ordered Ti1.5Hf1.5V [No. 71], at 4 GPa / r2SCAN / volume 17.4 Å³ per atom
Hf3V4N7 [C2/m] / PBEsol / volume 10.0 Å³ per atom
C12H14N4O2 [No. 14], at 1.5 GPa / rVV10 / volume 8.0 Å³ per atom [measured: C12H14N4O2 (P21/c) at ambient pressure: volume 9.33 Å³/atom (288 K, diffraction)]
Hf5ZrS3 [No. 146] / PBEsol / volume 18.9 Å³ per atom
Zr3Ti2Si3 [No. 63] / PBEsol / volume 17.5 Å³ per atom
Sr2Ni3 [No. 164] / MS-B86bl / volume 25.4 Å³ per atom
Mn2CoGe [No. 123] / HSE06 (remark: doubtful: it relaxed to a cell whose proportions differ from the given one's by over 8%) / volume 14.9 Å³ per atom
YAlN2 [No. 12] / PBEsol / volume 11.7 Å³ per atom
ScGe3O6H3 [No. 160], at 1.5 GPa / PET-OMAD-S (machine-learned potential) / volume 12.6 Å³ per atom
Pd9CuSn2 [No. 123], uniaxial strain ∥ [110]: +1% / PBEsol / volume 15.1 Å³ per atom
Hf3Cu4SiGe [No. 174] / r2SCAN / volume 15.1 Å³ per atom
Ni6BBi2 [No. 225], uniaxial strain ∥ [110]: +0.5% / PET-OMAD-S (machine-learned potential) / volume 12.8 Å³ per atom